Zr4Ta2C5 (C2/m, #12), N(C) center (site 2 of 3), 1-in-15 replacement / PBEsol / energy of substitution -1.72 eV
wurtzite gallium(III) phosphide (P63mc, #186), Re(Ga) center, doped with 12.5% rhenium / HSE06 / computed largest energy gap near the Fermi level 0.513 eV / computed occupied-unoccupied gap 0.513 eV; vs observed: GaP (P63mc): band gap = 2.19 eV (nanostructure, film, 10 K, photoluminescence excitation)
Zr2FePd9 (P4/mmm, #123) / PBEsol / N(E) within ~0.4 eV of E_F 0.495 states/eV per atom / degree of spin polarisation around E_F -33.32 % / maximum local spin moment 3.450 μ_B
TaVAl6 (P4/mmm, #123), Ge(Al) center (next to 8 Al and 4 V), doped with 4.17% germanium / mBEEF / N(E) within ~0.4 eV of E_F 0.236 states/eV per atom
Pt3Ag (I4/mmm, #139), Zn(Ag) center, 1-in-8 replacement / PBEsol / N(E) within ~0.4 eV of E_F 1.049 states/eV per atom
LaPdGe2, film, in (001) orientation,, ~9 Å thick, outermost La replaced by Lu / r²SCAN / N(E) within ~0.2 eV of E_F 0.462 states/eV per atom
Ba2TeH2 (I4/mmm, #139) / PBEsol / formation energy per atom -1.06 eV/atom
GaAl3BAs5 (Imm2) / PET-MAD-S 1.6 (machine-learned potential) / volume 21.0 Å³/atom
Y2Cu2Ga (C2/m), neutral Y vacancy, 35-atom cell / r2SCAN+SOC / N(E) within ~0.4 eV of E_F 0.652 states/eV per atom
V5Sn (Cmmm, #65), (1 0 0) surface plane, 6.5 Å thin film / HSE06 (remark: doubtful: it includes the strain energy of another functional's geometry) / surface energy per unit area 2.52 J m⁻²
Rb2LiRhBr6 (P-3m1, #164), (11-20) surface plane, 14.5 Å thin film / HSE06 / IP 6.81 eV
Mg2C3 (Pnnm) / r2SCAN0 / computed largest energy gap near the Fermi level 3.364 eV / computed occupied-unoccupied gap 3.364 eV
ZnPSeS2 (C2/m, #12), two-dimensional crystal, 1-layer slab / LDA (remark: doubtful: it includes the strain energy of another functional's geometry) / formation energy per atom -0.39 eV/atom
Ca2BeN2 (I4/mmm, #139), C(N) center, 1-in-10 replacement / PBEsol (remark: doubtful: the moment doesn't fit the electron count, so bands are partly filled on this k-mesh) / M_tot per cell 0.558 μ_B / maximum local spin moment 0.159 μ_B
BaBePH (P3m1, #156), B(Be) center, 1-in-9 replacement / TM / computed largest energy gap near the Fermi level 1.261 eV / computed occupied-unoccupied gap 0.000 eV
Zr4FeCu3 (P4/mmm, #123) / r²SCAN (remark: doubtful; without LO-TO splitting) / ω_max(Γ) 207 cm⁻¹
Co2CuAl3 (P4/mmm) / PBEsol / formation energy per atom -0.49 eV/atom
Ge4S6SeTe (R3m, #160) / PBEsol / formation energy per atom -0.20 eV/atom
Sr4CaTe5 (I4/mmm, #139), neutral Te(i) center, supercell size: 30 atoms / DD-RSH-CAM / computed largest energy gap near the Fermi level 2.338 eV / computed occupied-unoccupied gap 2.338 eV
Zr5Te4 (I4/m, #87), Mg(Zr) center (7-fold site), 1-in-15 replacement / r²SCAN / energy of substitution 1.06 eV
La6Ru6Zn2Cd (Immm) / BEEF-vdW (remark: doubtful: it includes the strain energy of another functional's geometry) / formation energy per atom -0.26 eV/atom
Ga6PAs3Sb2 (C222, #21) / HSE06 / computed largest energy gap near the Fermi level 0.982 eV / computed occupied-unoccupied gap 0.982 eV
ScCo2ZnGe2 (P-3m1, #164), (11-20) surface plane, 7.9 Å thin film / HSE06 (remark: doubtful: it includes the strain energy of another functional's geometry) / surface energy per unit area 1.68 J m⁻²
TaNb2Mn3 (P4/mmm, #123), neutral V(Mn) center (next to 4 Nb and 4 Ta), pure-element reservoirs, 24-atom supercell / PBEsol / ΔE_f 2.02 eV
Mg4ScSe5 (I4/mmm) / PBEsol / N(E) within ~0.2 eV of E_F 0.232 states/eV per atom / polycrystalline shear modulus in the Voigt-Reuss-Hill approximation 39.80 GPa / Young's modulus (Voigt–Reuss–Hill average) 99.60 GPa / elastic stiffness c11 127.0 GPa / elastic stiffness c12 47.18 GPa / elastic stiffness c13 30.86 GPa
Ca4Co4SiGeN2 (C2/m, #12) / MACE-MPA-0 (machine-learned potential) / volume 16.5 Å³/atom
niobium tetratelluride (C2/c, #15), Ge(Nb) center, 1-in-6 replacement / PET-OMAD-S (machine-learned potential) / energy of substitution 2.39 eV
LaAu4ZnAl2 (R-3m, #166), Cu(Zn) center, 1-in-4 replacement / r²SCAN / N(E) within ~0.4 eV of E_F 0.370 states/eV per atom
Ti4VN4 (I4/m), Mo substituting for V, 1 in 4 / r²SCAN (remark: doubtful: it includes the strain energy of another functional's geometry) / energy of substitution 0.83 eV
cesium hexachlororuthenate (Fm-3m, #225), (1 1 0) surface plane, 10.7 Å thin film / PBEsol / surface energy per unit area 0.11 J m⁻²
YNp3H8 (Pm-3m, #221) / HSE06 (remark: doubtful: the cells may be in different spin or electronic states, so their differences needn't come from the stated change) / net magnetization 1.14 μB per atom
Na4GaI5 (C2/m, #12), (1 0 0) surface plane, 13.1 Å thin film / HSE06 / E_vac − E_CBM 1.97 eV